| crystal | space group | case | theory | remark | result | experiment |
|---|---|---|---|---|---|---|
| tetragonal Cs₂PdCuCl₆ | I4/mmm, tetragonal | neutral Cl vacancy (VCl) (next to 1 Cu and 1 Pd), 30-atom host supercell | PBEsol | - | N(E) within ~0.4 eV of EF 0.238 states/eV per atom | - |
| Sr₂Zn₆Ga₃ | - | (10-10)-oriented slab, thickness: approx. 13 Å, indexing: ordered cell, substitution: Tl for outermost Ga | HSE06 | doubtful | work function φ 3.38 eV | - |
| monoclinic IrRuRh₃Pt₂ | Cm, monoclinic | - | r2SCAN+SOC | - | mean atomic volume 14.2 Å³ per atom | - |
| monoclinic Re₆Cl₁₇F | Cm, monoclinic | - | GW (G₀W₀@r2SCAN) | - | theoretical maximum bandgap in the neighbourhood of the Fermi energy 2.305 eV; theoretical HOMO-LUMO energy gap ΔEHL 2.305 eV | - |
| pyrite-type PdN₂ | - | (1 1 0)-oriented surface, film thickness 5.1 Å | LDA | doubtful | work function φ 5.23 eV | - |
| monoclinic InGa₃Se₃S | Pm, monoclinic | two-dimensional (2D) nanosheet, number of layers: 1 | HSE06+D3 | - | theoretical bandgap 2.73 eV | - |
| tetragonal Au₁₂Cu₃Zn | P4/mmm, tetragonal | neutral Cu-on-Au antisite (CuAu) (site 5 of 5), 32-site supercell, all Δμ = 0 relative to the elemental phases | r2SCAN | - | defect formation enthalpy ΔHf 0.02 eV | - |
| orthorhombic ScPtIn₂ | Cmcm, orthorhombic | (0 0 1)-oriented surface, film thickness 7.6 Å | r2SCAN | - | E_surf 1.28 J/m² | - |
| orthorhombic Ag₂HgSiS₄ | Pmn2₁, orthorhombic | In dopant on a Hg site (InHg), 1 out of 4 | WC | - | theoretical maximum bandgap in the neighbourhood of the Fermi energy 0.481 eV; theoretical HOMO-LUMO energy gap ΔEHL 0.000 eV | - |
| La2RhSn4 | Amm2 | (110) surface, 4.8 Å film | optB88-vdW | doubtful: it includes the strain energy of another functional's geometry | E_surf 0.93 J/m² | - |
| SrGeOSe2 | P212121 | - | PBEsol | - | conduction-band effective mass 0.30 m_0 | - |
| huanzalaite (MgWO₄) | - | Ni dopant on a Mg site (NiMg), 1 out of 8 | HSE06 | - | energy of substitution 2.98 eV | - |
| BaSi4O9 | P-6c2 | Ga substituting for Si (6-fold site), 1 in 8 | vdW-DF-cx | - | energy of substitution 4.75 eV | - |
| triclinic Ru₃Ir₂Cu₂Al₃ | P-1, triclinic | neutral Ru vacancy (VRu) (8-fold site), 30-site supercell, all Δμ = 0 relative to the elemental phases | PET-OMat-S (machine-learned potential) | - | defect formation enthalpy ΔHf 0.67 eV | - |
| tetragonal LaYBi | I4/mmm, tetragonal | (0 0 1)-oriented surface, film thickness 8.9 Å | r2SCAN+SOC | - | work function φ 2.64 eV | - |
| wurtz-stannite Ag₂CdSiS₄ | - | Ta dopant on a Cd site (TaCd), 1 out of 4 | PBEsol | doubtful: the moment doesn't fit the electron count, so bands are partly filled on this k-mesh | theoretical maximum bandgap in the neighbourhood of the Fermi energy 0.972 eV; theoretical HOMO-LUMO energy gap ΔEHL 0.000 eV | undoped Ag2CdSiS4 (Pmn21): band gap 2.56 eV (powder, diffuse reflectance) |
| orthorhombic Ba₂Ag₄Bi₃Sb | C222, orthorhombic | Mn dopant on a Bi site (MnBi) (5-fold site), 1 out of 9 | LDA | doubtful: it includes the strain energy of another functional's geometry | energy of substitution 2.78 eV | - |
| triclinic Cu₈Te₃SeS₄ | P1, triclinic | - | PET-OMAD-S (machine-learned potential) | - | highest phonon frequency at q = 0 for the cell used in the calculation 349.1 cm-1; Cu₂TeS–Cu₂SeS mixing energy (Cmc21 endmembers as reference) 0.550 meV atom⁻¹ | - |
| rhombohedral GaAl₄AsSb₄ | R3m, rhombohedral | (11-20)-oriented surface, film thickness 6.4 Å | r2SCAN+D3(BJ) | - | theoretical bandgap 0.35 eV | - |
| trigonal Ag₈Cu | P-31m, trigonal | - | HSE06 | - | theoretical bandgap 0.00 eV | - |
| MgLaAu2Zn2 | P-3m1 | (11-20) surface, 8.9 Å film | vdW-DF3-opt1 | - | work function φ 4.04 eV | - |
| tetragonal Ni₂AuIn₂ | P4/mbm, tetragonal | Pb dopant on an In site (PbIn), 1 out of 12 | HSE06 | - | energy of substitution 0.59 eV | - |
| pyrite-type PtO₂ | - | (0 0 1)-oriented surface, film thickness 12.3 Å | PBEsol | - | work function φ 6.42 eV | - |
| monoclinic HgO | C2/c, monoclinic | Cu dopant on a Hg site (CuHg), 1 out of 18 | r2SCAN+D4 | - | theoretical maximum bandgap in the neighbourhood of the Fermi energy 0.939 eV; theoretical HOMO-LUMO energy gap ΔEHL 0.939 eV | undoped HgO (montroydite, Pnma): band gap 1.9 eV |